First-principles data

We ran DFT (LDA) on ZnPt₂Ba₂ (Immm, orthorhombic) and found that its density of states N(E) averaged over approximately EF ± 0.2 eV is 0.599 states/eV per atom.
When CoPt3 (Pm-3m) is calculated with DFT (LDA), the density of states N(E) averaged over approximately EF ± 0.2 eV is 1.359 states/eV per atom, the Fermi-surface average of vF is 3.306 10⁵ m/s, the spin polarization near EF is -37.84 % and the maximum spin magnetic moment on a single atom is 1.725 μB. Experimentally, it has an ordered moment of 1.64 μB (for Co, polarized neutron diffraction).
When GaAgLaCa (F4̄3m, cubic) is calculated with DFT (LDA), the density of states N(E) averaged over approximately EF ± 0.2 eV is 0.666 states/eV per atom and the Fermi-surface average of vF is 4.474 10⁵ m/s.
When NiLaCa₂Sr (P4/mmm, tetragonal) is calculated with vdW-DF-cx, the density of states N(E) averaged over approximately EF ± 0.2 eV is 0.760 states/eV per atom.
We ran DFT (r2SCAN) on CoSc3N (Pm-3m) (remark: doubtful) and found that its density of states N(E) averaged over approximately EF ± 0.2 eV is 0.878 states/eV per atom.
When Ca2YMg3 (P4/mmm) is calculated with optB88-vdW, the density of states N(E) averaged over approximately EF ± 0.2 eV is 1.046 states/eV per atom.
When Li₂Ta₃ (I4/mmm, tetragonal) is calculated with optB86b-vdW, the density of states N(E) averaged over approximately EF ± 0.2 eV is 0.745 states/eV per atom.
We ran r2SCAN+D3(BJ) on HfSeTe (P-3m1) and found that its density of states N(E) averaged over approximately EF ± 0.2 eV is 0.205 states/eV per atom.